First-principles data

formula	symmetry	system	method	remark	result	experimental value
ZrFeCo4	F-43m	-2.4% biaxial strain in the (001) plane	GGA-PBEsol	-	N(E) within ~0.2 eV of EF 1.103 states/eV per atom; spin polarisation near the Fermi level -61.14 %; largest single-site spin moment (m_max) 2.732 μ_B; magnetocrystalline anisotropy energy (positive for an easy axis) 0.053 meV atom⁻¹; magneto-crystalline anisotropy energy (MAE) per volume (positive values favour an easy axis) 0.706 MJ/m³; orbital contribution to the magnetic moment of the most magnetic element 0.077 μ_B	-
Pt7Co	I4/mmm	-	GGA-PBEsol	not the ground state	volume 14.6 Å³/atom	-
SrSb4O6Br2	I4/mmm	-	r²SCAN	doubtful: it includes the strain energy of another functional's geometry	E_f -1.53 eV/atom	-
V2CrC6	P6/mmm	lattice fixed to that of V2CrB6	r2SCAN+SOC	-	N(E) within ~0.2 eV of EF 0.644 states/eV per atom; largest single-site spin moment (m_max) 2.360 μ_B; largest orbital moment magnitude on any atom 0.016 μ_B	-
NpFe2	Fd-3m	-	GGA-PBEsol	-	N(E) within ~0.2 eV of EF 2.172 states/eV per atom; spin polarisation near the Fermi level -21.99 %; largest single-site spin moment (m_max) 0.416 μ_B	ordered moment = 1.35 μB (for Fe)
ordered BiSbTe1.5S1.5	Pm	-	rVV10	-	E_f -0.26 eV/atom	-
Pd3Au2Sn3	R-3m	-	SOGGA11	doubtful	N(E) within ~0.2 eV of EF 0.454 states/eV per atom	-
NaAg3HfTe4	P-43m	-	HSE	-	calculated bandgap energy 2.56 eV	-
SrCa3MgIn3	R-3m	R-3m ordering, 25% unlike pairs	SevenNet-0 (machine-learned potential)	-	energy relative to the R3m ordering with 50% unlike pairs 0.045 meV atom⁻¹	-
alpha-O	C2/m	-	HSE06+D3(BJ)	-	net spin moment 1.00 Bohr magnetons per atom	-
TlNbF8	Amm2	-	HSE	doubtful: two programs disagree under PBEsol	optical constant k at λ = 193 nm 0.363	-
ZrTaFe7	Cm	-	GGA-PBEsol	-	average Ta-site bond length (16 nearest neighbors) 2.850 Å	-
Heusler NbCo2Al	Fm-3m	-	HSE	-	net spin moment 0.50 Bohr magnetons per atom	saturation moment per atom = 0.338 μB (at 4.2 or 5 K)
fcc Ar	-	1.5 GPa	sX-LDA	-	electron effective mass 0.52 m0	Ar (solid, Fm-3m) at ambient pressure: electron mass = 0.5 m_e (from Wannier series of Xe impurity, impurity exciton spectra)
RbBe4As2P	C2/m	-	HSE	-	cell length a 3.751 Å; length of lattice vector c 33.82 Å; density ρ 3.654 g/cm^3; mean NN distance 2.353 Å	-
Ge6SiC	P3m1	-	PET-OMat-S (machine-learned potential)	-	volume 20.4 Å³/atom	-
In3Y4BN8	P3m1	2.5 GPa	HSE	-	cell length a 3.607 Å; length of lattice vector c 21.99 Å; density ρ 5.516 g/cm^3; mean NN distance 2.077 Å; shortest In–X distance (X in the first shell) 2.132 Å; longest In–neighbour distance in the first coordination sphere 2.343 Å	-
Ca4ZnCu5In2	Amm2	-	HSE	-	N(E) within ~0.4 eV of EF 0.353 states/eV per atom	-
BaLaPt4	F-43m	-	GGA-PBEsol	-	N(E) within ~0.2 eV of EF 0.648 states/eV per atom; Hill-averaged shear modulus GH 57.77 GPa; Young's modulus E in the Hill approximation 153.6 GPa; single-crystal elastic constant C11 212.0 GPa; single-crystal elastic constant C12 118.7 GPa; single-crystal elastic constant C44 66.63 GPa	-
Na2O	Fd-3m	+1% biaxial strain parallel to (111)	r2SCAN0	-	volume 40.8 Å³/atom	unstrained Na2O (Fm-3m): volume = 14.25 Å³/atom (diffraction)
Sc4SbS2	Cmcm	-3% biaxial strain parallel to (001)	GGA-PBEsol	-	N(E) within ~0.4 eV of EF 0.571 states/eV per atom; E(ε) − E(0) 16.07 meV atom⁻¹; ⟨σ∥⟩ (tension positive) -4.417 GPa	-
Ti3Cu4	I4/mmm	ε_[110] = +0.75%, uniaxial	GGA-PBEsol	-	mean transverse strain ε_trans -0.175 %	-
V5MnFe4	P4/mmm	+1.5% biaxial strain parallel to (001)	r²SCAN	doubtful	net spin moment 0.33 Bohr magnetons per atom	-
MgCu3S2Se2	R3m	-	HSE	doubtful: it includes the strain energy of another functional's geometry	E_f -0.34 eV/atom	-
ordered Cs0.75Na0.25O2	C2/m	-	DFT-LDA	doubtful: it includes the strain energy of another functional's geometry	E_f -1.18 eV/atom	-
CaRuSi3	Cmmm	-	GGA-PBEsol	-	E_f -0.47 eV/atom	-
NaScS2	R-3m	ε_[11-20] = -1.5%, uniaxial	SevenNet-0+D3(BJ) (machine-learned potential)	-	E(ε) − E(0) 1.183 meV atom⁻¹; uniaxial normal stress (compression negative) -1.315 GPa	-
CoPtAl6	P-6m2	-	EAM (force field)	without LO-TO splitting	highest Γ-point phonon frequency 264 cm⁻¹	-
Pd2Ni2GeSi	P4mm	-	PET-OMat-S (machine-learned potential)	-	single-crystal elastic constant C44 56.35 GPa; Poisson's ratio νH in the Hill approximation 0.356; longitudinal sound speed in the polycrystalline material 5.206 km s⁻¹; transverse sound velocity vt of the polycrystalline aggregate 2.460 km s⁻¹; Debye temperature from elastic constants 347.5 K	-
TlLuTe2	P63/mmc	on the lattice of CsLuTe2	HSE	-	calculated bandgap energy 1.26 eV	-
CsCuF6	R-3	+0.5% biaxial strain parallel to (10-10)	PET-OMAD-S (machine-learned potential)	-	E(ε) − E(0) 0.079 meV atom⁻¹; ⟨σ∥⟩ (tension positive) 0.159 GPa	-
TiFe2Si3	Cmmm	-	HSE12s	-	calculated bandgap energy 0.00 eV	-